Q: What does HSE03 give for w-InN ((0001) plane strained biaxially by -1.2%)?
A: The computed electronic band gap is 0.39 eV.
In the lab, unstrained InN (wurtzite, P63mc) shows a band gap of 0.67 eV (300 K).

Task: estimate the hybrid DFT (HSE06) result for a 2D sheet of ordered Cd0.5Zn0.5Cl2.
Answer: computed electronic band gap 5.72 eV

Q: What does DFT (PBEsol) give for Sr2TiPbO6 (P4/mmm)?
A: The computed electronic band gap is 0.37 eV.

Task: estimate the vdW-DF-cx result for LuAuH2F2 (R3m).
Answer: computed electronic band gap 0.00 eV

Task: estimate the DFT (PBEsol) result for GeSi2O6 (C222, #21) (+1.6% (001) biaxial strain, out-of-plane dimension fixed).
Answer: computed electronic band gap 4.44 eV

Task: estimate the DFT (LDA) result for Al2GaBAs4 (P-42m, #111) ((001) plane strained biaxially by -1.2%).
Answer: computed electronic band gap 0.76 eV

Q: What does DFT (PBEsol) give for a 2D sheet of PbSnNF (remark: doubtful: the gap is so narrow that the bands may be crossed or inverted)?
A: The computed electronic band gap is 0.09 eV.

Task: estimate the DFT (LDA) result for In2AlP2As (P-3m1) (on the lattice of In2GaP2As).
Answer: computed electronic band gap 0.00 eV

Q: What does PBEsol0 give for Li2AgSb (F-43m, #216)?
A: The computed electronic band gap is 1.20 eV.

Q: What does r²SCAN+D3(BJ) give for ZrSe2 (I4_1/amd, #141)?
A: The computed electronic band gap is 0.15 eV.
When ZrSe2 (P-3m1) is measured, the band gap is 1.2 eV.

Task: estimate the PBE+D3(BJ) result for TiSn2S4Se2 (P-3m1) (+0.8% biaxial strain in the (0001) plane).
Answer: computed electronic band gap 0.26 eV

Q: What does vdW-DF-C09 give for L12 ZnPt3 (Pm-3m, #221)?
A: The computed electronic band gap is 0.00 eV.

Task: estimate the DFT (LDA) result for S (P3_121, #152).
Answer: computed electronic band gap 1.69 eV
In the lab, S (Fddd) shows a band gap of 2.65 eV (direct).

Task: estimate the PBE0 result for ordered In0.75Ga0.25P (P-43m, #215) (keeping the In3GaAs4 lattice).
Answer: computed electronic band gap 1.71 eV
Experimentally, In0.75Ga0.25P (P63mc) has a band gap of 1.6 eV (nanostructure, 10 K, photoluminescence assigned to band-to-band emission).

Q: What does HSE06@PBE give for Ga2SiO5 (Pnnm, #58) ((010) plane strained biaxially by +1%)?
A: The computed electronic band gap is 4.85 eV.

Q: What does rSCAN give for Cr2F5 (C2/c) (-2.25% uniaxial strain along [010])?
A: The computed electronic band gap is 0.71 eV.